According to r2SCAN meta-GGA, Cr2Mg2O7 [C2/m, no. 12] (uud state) has a largest local magnetic moment (spin contribution) of 1.101 μ_B and a magnetic energy difference ΔE vs. the FM-start calculation of 0.509 meV per Cr atom.
At the r2SCAN meta-GGA level, AlAgS2 [Amm2, no. 38] (same cell size and shape as AgAlSe2) (remark: doubtful: a control may not isolate what it is meant to, or may not be quite as described) shows a median of the energy distribution of optical transitions of 5.957 eV.
At the HSE06 hybrid DFT level, B20 RuGe (under uniaxial strain of +1.5% in the [001] direction, other dimensions fixed) (remark: doubtful) shows a theoretical smallest valence-to-conduction band gap at the same k-point of 0.662 eV. Experimentally, unstrained RuGe (B20 cubic, P213) has a band gap of 0.15 eV (ceramic, electrical resistivity).
At the HSE06+BSE level, PbFBr [P4/nmm, no. 129] shows a refractive index n at 589 nm with electron-hole interaction of 2.473.
According to GAM, Sc4NO3 [Pm-3m] has a bulk elastic modulus of 171 GPa.
At the B3LYP level, ScSiGeTaO8 [I-4m2, no. 119] (+1.6% (001) biaxial strain) shows a theoretical Eg of 5.66 eV.
According to rSCAN, TaBiBa2O6 [Pmm2, no. 25] has a theoretical Eg of 2.13 eV. When TaBiBa2O6 (R-3) is measured, the band gap is 3.2 eV (film, 40 nm, optical absorption).
According to PET-OMat-S (machine-learned potential), Pd2Co5Mn3 [P3m1, no. 156] has a G_VRH of 89.25 GPa, a Young's modulus (Voigt–Reuss–Hill average) of 227.1 GPa, a c11 of 309.4 GPa, a c12 of 121.7 GPa, a c13 of 85.92 GPa and a c33 of 292.0 GPa.
At the MS-B86bl level, As2Se3 [C2/m, no. 12] (external pressure of 4.5 GPa) shows an average electron effective mass of 0.20 mₑ. When As2Se3 (phase not stated) at ambient pressure is measured, the electron mass is 0.36 m_e.
According to r2SCAN+SOC, MgHg2Hf3Ti3Ag3 [Cmm2] (+1% uniaxial strain along [010]) has a theoretical Eg of 0.00 eV.
According to HSE06 hybrid DFT, Na4MgSi2Se6 [C2] (-1% uniaxial strain along [100]) (remark: doubtful) has a hole effective mass mh* harmonically averaged over directions of 1.335 mₑ.
According to GGA-PBEsol, chalcopyrite CuBSe2 [I-42d, no. 122] (-3% (001) biaxial strain) has an average electron effective mass of 0.41 mₑ.
According to PET-OMAD-S (machine-learned potential), Mg2Ag3Cd3 [P-6m2] has a volume per atom of 18.4 Å^3/atom.
At the GGA-PBEsol level, Li2NaCs2Br5 [P1, no. 1] (uniaxial strain ε = +3% along [100]) shows a maximum distance from Cs to its first-shell neighbors of 3.838 angstrom and a ⟨ε⊥⟩ of -0.697 %.
According to r2SCAN meta-GGA, NiCoPt2Ge2 [P-4m2, no. 115] has a volume per atom of 13.5 Å^3/atom.
At the HSE06 hybrid DFT level, Cu2SiTe3 [Cc, no. 9] shows a theoretical Eg of 0.88 eV.
At the r2SCAN meta-GGA level, C4H10Se [P1, no. 1] (+1.5% (010) biaxial strain) (remark: doubtful) shows an average electron effective mass of 1.07 mₑ.
At the HSEsol level, In5Au3Ag3Pt [P3m1, no. 156] shows a D(E) averaged from about 0.4 eV below to about 0.4 eV above EF of 0.322 states/eV per atom.
At the N12 level, AlGa5As4Sb2 [P3m1, no. 156] shows a heat of formation of -0.22 eV atom⁻¹.
According to GGA-PBEsol, Cu2RhAl3 [P4/mmm] has a volume per atom of 13.0 Å^3/atom.
According to GGA-PBEsol, Mo2AgAlO8 [P-3m1, no. 164] has an average electron effective mass of 1.86 mₑ.
According to DFT-LDA, Pt6IrFe [I4/mmm, no. 139] has a theoretical Eg of 0.00 eV.
According to HSE06 hybrid DFT, Pt9MnNb2 [P4/mmm, no. 123] has a net magnetization of 0.42 μB per atom.
At the HSEsol level, BiSr4SbBr2 [P21/m, no. 11] shows a theoretical smallest valence-to-conduction band gap at the same k-point of 1.227 eV.
According to B1WC, SnCu2Cs2Te4 [C222, no. 21] has a reflectivity at 589 nm of 23.23 %, an index of refraction at 589 nm of 2.737, an index of refraction at 193 nm of 2.030 and an extinction coefficient at 193 nm of 1.858.
According to N12, MoMnAs2 [Pmn21, no. 31] (uudd state) has a largest local magnetic moment (spin contribution) of 2.154 μ_B and an energy relative to the solution from a ferromagnetic initial guess of 149.9 meV per Mn atom.
At the PBE0-1/3 level, SnLiNO [Pmmn, no. 59] shows a theoretical smallest valence-to-conduction band gap at the same k-point of 3.764 eV.
At the PET-OMat-S (machine-learned potential) level, Ag3Pt4W [I4/mmm, no. 139] shows a bulk elastic modulus of 170 GPa.
At the SevenNet-0 (machine-learned potential) level, AuPd2V [R-3m, no. 166] shows a minimum optical phonon frequency ω_min at the Γ point (imaginary modes negative) of 46.08 cm-1.
At the GGA-PBEsol level, inverse spinel TiMg2O4 [Imma, no. 74] (+3% (010) biaxial strain) (remark: doubtful) shows a hole effective mass mh* harmonically averaged over directions of 1.198 mₑ.
According to EAM (force field), AlAg7 [Fmmm, no. 69] (+3% shear deformation between [010] and [100]) has a strain energy per atom of 2.146 meV/atom and a shear component of the stress tensor of 1.350 GPa.
At the GGA-PBEsol level, Hf5Ir [Cmmm] (at 4 GPa) shows a theoretical Eg of 0.00 eV.